Calculated properties

Crystal  Space group  Case  Functional  Volume per atom [Å^3/atom]  experiment
indium gallium phosphide (In₂GaP₃)  P3m1  -  GFN1-xTB (tight binding)  24.9  -
2H-ScCuO2  P63/mmc  -  rigid-ion Morse (force field)  12.7  volume = 12.78 Å³/atom (11 K, diffraction)
tungsten titanium vanadium carbide (WTi₂V₂C₅)  R3m  +2.4% biaxial strain in the (0001) plane  GFN1-xTB (tight binding)  9.3  -
thiospinel LiTi₂S₄  -  -  MACE-MPA-0 (machine-learned potential)  19.1  -